First-principles data

TaTiSe4 (P-6m2), neutral missing Se atom (next to 3 Ta), 24-atom cell, from the pure elements; r2SCAN (remark: doubtful: it includes the strain energy of another functional's geometry); energy of formation 2.31 eV
CaGe2 (P6_3mc), (10-10) facet, 3.5 Å film; PBEsol; average distance from each atom to its closest neighbor 2.621 Å; distance between the top and bottom atomic planes of the slab 3.677 Å; minimum atomic pair distance r_min 2.467 Å
AlSe (C2/m), two-dimensional crystal, 3 layers; LDA; electron band mass 0.36 m_e
NbAs (I41md); PBEsol; unit cell dimension a 3.441 Å; lattice parameter c 11.58 Å [measured: a = 3.454, c = 11.684 Å (tetragonal, powder, 300 K, synchrotron XRD)]
PtNiSi2 (Pmc21), (010) surface, 17.4 Å film; r²SCAN+rVV10; surface energy 2.51 J/m²
Mo3InSe3 (P6_3/m), (0001) facet, 11.1 Å film; PBE (remark: doubtful: it includes the strain energy of another functional's geometry); surface energy 0.88 J/m²
PbSnBr6 (R3), two-dimensional crystal, 1 layer; LDA (remark: doubtful); conduction band minimum below the vacuum level 5.28 eV
HgSe, (110) film, about 9 Å thick, with Te for the outermost Se; WC; conduction band minimum below the vacuum level 4.32 eV
LaYSc2O6 (R3), neutral Sc vacancy (site 1 of 2), 30-atom cell, from the pure elements; PBEsol; energy of formation 11.19 eV
ZrTiCoSi2 (I-4m2), (100) facet, 7.5 Å film; PBEsol; work function φ 4.14 eV
BiSb3Te6 (Pm), sheet, 1 layer; PBE+D3(BJ); energy of cleavage 0.48 J/m²
LaOI (P4/nmm), sheet, 1 layer; PBE+D3(BJ); conduction band minimum below the vacuum level 3.08 eV
In6P3SbAs2 (P31m), (10-10) facet, 19.2 Å film; r²SCAN+rVV10; surface energy 0.65 J/m²
In2Al2Se3Te3, two-dimensional crystal; PBE; unit cell dimension a 3.980 Å; unit-cell edge length b 7.121 Å; thickness excluding van der Waals radii 7.085 Å
YBr (P-3m1); r²SCAN+D3(BJ); E_f -1.50 eV per atom
GeSi3 (R3m), C substituting for Ge, under +1.5% of biaxial strain in the (0001) plane ({111} on the underlying cubic axes), 1 in 7; PBEsol; calculated maximum gap around the Fermi energy 0.300 eV; calculated HOMO-LUMO energy gap ΔEHL 0.300 eV
AlAgCu2 (P2/m); r2SCAN; density of states within about 0.4 eV of the Fermi energy 0.280 states/eV per atom
Hf2Ti2AuZn (Cm); PBEsol; density of states within about 0.4 eV of the Fermi energy 0.711 states/eV per atom; excess enthalpy over a mechanical mixture of C2/m Hf4AuZn and C2/m Ti4AuZn 10.03 meV/atom
CaZn2P2 (P-3m1), neutral H in an interstitial position, 30-atom cell, from the pure elements; PET-OMat-S (machine-learned potential); energy of formation 1.31 eV
PdPtTe2 (P2_1/m); LAK; density of states within about 0.4 eV of the Fermi energy 0.458 states/eV per atom
CdBiS2Br (C2/m), (110) facet, 7.8 Å film; revPBE; conduction band minimum below the vacuum level 4.06 eV
Zr3TiSe8 (Pmm2); PBE+D3(BJ); unit cell dimension a 3.681 Å; unit-cell edge length b 10.60 Å; lattice parameter c 7.633 Å; density 5.314 g/cc; average distance from each atom to its closest neighbor 2.560 Å; avg. interlayer spacing 7.633 Å
B2 ScAg, (110) facet, 7.3 Å film; r²SCAN+rVV10; work function φ 3.67 eV
LaGaAl, (100) film, about 13 Å thick (on the ordered crystal's own axes), with Sn for the outermost Al; PBE; density of states within about 0.2 eV of the Fermi energy 0.934 states/eV per atom
FeCoPd2 (Pmmm); PET-OMat-S (machine-learned potential); softest optical mode frequency at q = 0 (negative if unstable) 92.87 1/cm
NaInTe2 (I4/mcm); PBEsol; calculated band-gap energy 0.53 eV
MgZnO2 (P3m1), neutral Zn vacancy (site 1 of 3), 48-atom cell; r2SCAN; average outward breathing displacement of the defect's nearest neighbours 0.087 Å; maximum atomic displacement in the host lattice 0.103 Å
WS3 (P4/ncc); r²SCAN+D3(BJ); unit cell dimension a 5.799 Å; lattice parameter c 11.38 Å; density 4.860 g/cc; average distance from each atom to its closest neighbor 2.187 Å; avg. interlayer spacing 5.691 Å
SnGeSi14 (P-42m), Sb-for-Si substitution (site 5 of 5), 1 in 28; PBEsol; unit cell dimension a 5.560 Å; lattice parameter c 11.03 Å; average distance from the dopant site to its 4 nearest neighbors 2.588 Å; relative change in mean atomic volume 1.370 %
SiGeO4 (Cmmm), (010) facet, 12.4 Å film; rigid-ion Morse (force field); surface energy 1.85 J/m²
LuScSbBi (R3m); PBE (remark: without LO-TO splitting); highest-frequency Γ mode without LO–TO splitting 207 1/cm
Ti4TaMo2Al9 (Pmmm); PBE; density of states within about 0.4 eV of the Fermi energy 0.610 states/eV per atom